{"compound": "NiTiW3O12", "space_group": "R-3", "method": "HSE06", "E_form [eV per atom]": -2.24}
{"compound": "NaW2O5(AsO4)", "space_group": "P212121", "method": "r²SCAN", "E_form [eV per atom]": -2.06}
{"compound": "ZrTaC2", "space_group": "R-3m", "method": "r²SCAN", "E_form [eV per atom]": -0.90}
{"compound": "ScTaBC", "space_group": "Cmcm", "method": "r²SCAN", "E_form [eV per atom]": -0.72}
{"compound": "Ba3AgCrN3", "space_group": "P63/m", "method": "r²SCAN", "E_form [eV per atom]": -0.79}
{"compound": "Fe6CoGe", "space_group": "P4/mmm", "method": "r²SCAN", "E_form [eV per atom]": -0.07}
{"compound": "HfW2O6", "space_group": "Pnma", "method": "r²SCAN", "E_form [eV per atom]": -2.55}
{"compound": "Y5NiBi2", "space_group": "Pnma", "method": "PBEsol", "E_form [eV per atom]": -0.65}
{"compound": "PbIn2S4", "space_group": "Pnma", "method": "r2SCAN+rVV10", "E_form [eV per atom]": -0.77}
{"compound": "PdSn4", "space_group": "P3121", "method": "r²SCAN", "E_form [eV per atom]": -0.13, "experiment": "PdSn4 (Ccce): formation enthalpy -135 kJ/mol"}
{"compound": "Sc2Ge3Br6Cl6", "space_group": "P-31m", "method": "r2SCAN+rVV10", "E_form [eV per atom]": -1.45}
{"compound": "praseodymium monoxide", "space_group": "Fm-3m", "method": "r²SCAN", "E_form [eV per atom]": -2.93}
{"compound": "K2Y2S3", "space_group": "R-3m", "method": "rev-vdW-DF2", "E_form [eV per atom]": -1.75}
{"compound": "LiBaMgAlSiN4", "space_group": "I-4", "method": "r²SCAN", "E_form [eV per atom]": -1.21}
{"compound": "Ti5N4", "space_group": "P-1", "method": "r²SCAN", "E_form [eV per atom]": -1.82}
{"compound": "CaPd4Au8", "space_group": "I4/mmm", "method": "r²SCAN", "E_form [eV per atom]": -0.26}